{"compound": "Ti1 Zn1 Zr2", "space_group": "#131", "method": "WC", "density of states within about 0.2 eV of the Fermi level [states/eV per atom]": 1.020}
{"compound": "Al3 Sc2 Zn1", "space_group": "#166", "system": "+0.75% isotropic strain within the (0001) plane", "method": "AM05", "density of states within about 0.2 eV of the Fermi level [states/eV per atom]": 0.729, "energy relative to the unstrained cell [meV/atom]": 1.240, "mean in-plane stress, positive in tension [GPa]": 1.585}
{"compound": "MgGa2O4 (magnesium gallate)", "space_group": "#63", "method": "r²SCAN+D4", "remark": "without LO-TO splitting", "highest zone-center phonon [cm-1]": 728, "observed": "MgGa2O4 (alloy, Fd-3m): highest zone-centre phonon = 752.2 cm⁻¹ (Raman)"}
{"compound": "Cu1 S2 Y1", "space_group": "#156", "method": "LDA", "lowest optical phonon at the zone centre (negative if imaginary) [cm⁻¹]": 101.2, "mean electronic relative permittivity": 9.379, "long-wavelength refractive index (mean over directions)": 3.063}
{"compound": "Au1 Cd1 Na1 S2", "space_group": "#156", "method": "GGA-PBEsol", "formation energy [eV/atom]": -0.54}
{"compound": "Cu1 La1 Ni1 Zn1", "space_group": "#160", "method": "BEEF-vdW", "formation energy [eV/atom]": -0.33}
{"compound": "Cd2 Hg1 S4 Zn1", "space_group": "#25", "method": "r²SCAN", "volume [Å³/atom]": 23.9}
{"compound": "Ag1 Cd1 Sc1 Y1", "space_group": "#216", "method": "r²SCAN", "density [g/cm³]": 6.398, "mean distance to the nearest neighbour [Å]": 3.102, "lattice constant a [Å]": 7.164, "mean distance from the Cd site to its 8 nearest neighbours [Å]": 3.102}
{"compound": "In1 Nb3", "space_group": "#123", "method": "HSE", "volume [Å³/atom]": 18.7, "observed": "In1 Nb3 (Pm-3n): volume = 18.64 Å³/atom (diffraction)"}
{"compound": "MnRuPdAl", "space_group": "F-43m", "method": "GGA-PBEsol", "remark": "not the ground state; without LO-TO splitting", "highest zone-center phonon [cm-1]": 301}
{"compound": "FePd (iron palladium)", "space_group": "#141", "method": "LDA", "density of states within about 0.2 eV of the Fermi level [states/eV per atom]": 1.030, "mean Fermi velocity [10⁵ m/s]": 2.882, "spin polarisation near the Fermi level [%]": -71.70, "largest spin moment on one atom [μB]": 2.725, "observed": "FePd (P4/mmm): ordered moment = 3.01 μB (powder, for Fe, neutron diffraction at room temperature)"}
{"compound": "As1 Cd1 Sb1 Sn1", "space_group": "#160", "system": "ε_[0001] = +4.5%, uniaxial", "method": "r²SCAN", "mean transverse strain [%]": -0.630}
{"compound": "MoB3 (molybdenum triboride)", "space_group": "#166", "system": "+0.8% isotropic strain within the (0001) plane", "method": "CHGNet 0.3.0 (machine-learned potential)", "remark": "without LO-TO splitting", "highest zone-center phonon [cm-1]": 729}
{"compound": "Ba1 Mg2 P2", "space_group": "#139", "method": "PET-OMAD-S (machine-learned potential)", "shear modulus (Hill average) [GPa]": 28.15, "Young's modulus (Hill average) [GPa]": 70.03, "elastic constant C11 [GPa]": 121.2, "elastic constant C12 [GPa]": 7.78, "elastic constant C13 [GPa]": 15.91, "elastic constant C33 [GPa]": 90.80}
{"compound": "Al7As4Sb3", "space_group": "R3m", "method": "r²SCAN", "lowest optical phonon at the zone centre (negative if imaginary) [cm⁻¹]": 35.29}
{"compound": "Mg1 Se1 Te3 Zn3", "space_group": "#25", "method": "r²SCAN", "computed band gap [eV]": 1.85}
{"compound": "BeCdSn2P4", "space_group": "I-4", "method": "PET-OMAD-S (machine-learned potential)", "bulk modulus [GPa]": 69}
{"compound": "TiRhGe", "space_group": "P63/mmc", "method": "PBEsol+SOC", "density of states within about 0.2 eV of the Fermi level [states/eV per atom]": 0.632}
{"compound": "Ag1 Ti5", "space_group": "#65", "method": "r²SCAN", "density of states within about 0.2 eV of the Fermi level [states/eV per atom]": 1.412, "Drude plasma energy (mean over directions) [eV]": 3.282, "resistivity times mean free path, ρλ (mean over directions) [10⁻¹⁶ Ω m²]": 11.01}
{"compound": "Cu1 Ga1 Hg2 S1 Te3", "space_group": "#8", "method": "r²SCAN", "volume [Å³/atom]": 28.7}
{"compound": "CuSiO3 (copper metasilicate)", "space_group": "#51", "method": "HSE06+D3(BJ)", "remark": "not the ground state", "lowest optical phonon at the zone centre (negative if imaginary) [cm⁻¹]": 48.17}
{"compound": "In2B2NSb3", "space_group": "P3m1", "method": "LDA", "formation energy [eV/atom]": 0.27}
{"compound": "SiC (silicon carbide)", "space_group": "#44", "system": "-1.6% isotropic strain within the (100) plane", "method": "GGA-PBEsol", "lowest optical phonon at the zone centre (negative if imaginary) [cm⁻¹]": 232.1, "mean lattice thermal conductivity at 300 K [W/(m K)]": 224.4, "mean lattice thermal conductivity at 300 K with a single isotope of each element [W/(m K)]": 243.0, "observed": "unstrained SiC (4H, P63mc): thermal conductivity = 490 W/(m K) (298 K, high purity)"}
{"compound": "Ga2 In2 N1 Sb3", "space_group": "#25", "method": "GGA-PBEsol", "shear modulus (Hill average) [GPa]": 22.18, "Young's modulus (Hill average) [GPa]": 58.65, "highest zone-centre vibration of the computed cell [cm⁻¹]": 482.0, "Poisson's ratio (Hill average)": 0.322, "longitudinal speed of sound in a polycrystal [km/s]": 3.743, "transverse speed of sound in a polycrystal [km/s]": 1.918}
{"compound": "B4 Ca1 Y1", "space_group": "#191", "system": "cell parameters taken from CaScB4", "method": "r²SCAN", "resistivity at 300 K [μΩ cm]": 25.9}
{"compound": "SnSiS4", "space_group": "I-4", "method": "r²SCAN", "mean lattice thermal conductivity at 300 K [W/(m K)]": 5.309, "lattice thermal conductivity across the c axis at 300 K [W/(m K)]": 4.611, "lattice thermal conductivity along the c axis at 300 K [W/(m K)]": 6.705, "mean lattice thermal conductivity at 300 K with a single isotope of each element [W/(m K)]": 5.414}
{"compound": "Cu1 Mo1 Ni2", "space_group": "#123", "method": "GGA-PBEsol", "lowest optical phonon at the zone centre (negative if imaginary) [cm⁻¹]": 147.4, "resistivity from phonons at 300 K (in the basal plane) [μΩ cm]": 9.954, "resistivity from phonons at 300 K (along c) [μΩ cm]": 9.063, "electron-phonon coupling constant λ": 0.303, "electrons' mean free path at 300 K [nm]": 10.79}
{"compound": "Cs1 In1 Se1", "space_group": "#12", "method": "PET-OMat-S (machine-learned potential)", "remark": "doubtful: it relaxed to a cell whose proportions differ from the given one's by over 8%; without LO-TO splitting", "highest zone-center phonon [cm-1]": 137}
{"compound": "GeTi2SiSb2", "space_group": "P-4m2", "method": "optB86b-vdW", "formation energy [eV/atom]": -0.47}
{"compound": "Al1 La1 O6 W1", "space_group": "#149", "method": "mBEEF", "formation energy [eV/atom]": -3.09}
{"compound": "Be1 Se4 Zn3", "space_group": "#215", "method": "GGA-PBEsol", "formation energy [eV/atom]": -0.69}
{"compound": "Ca2CdTeO6", "space_group": "R3", "method": "r²SCAN", "volume [Å³/atom]": 13.2}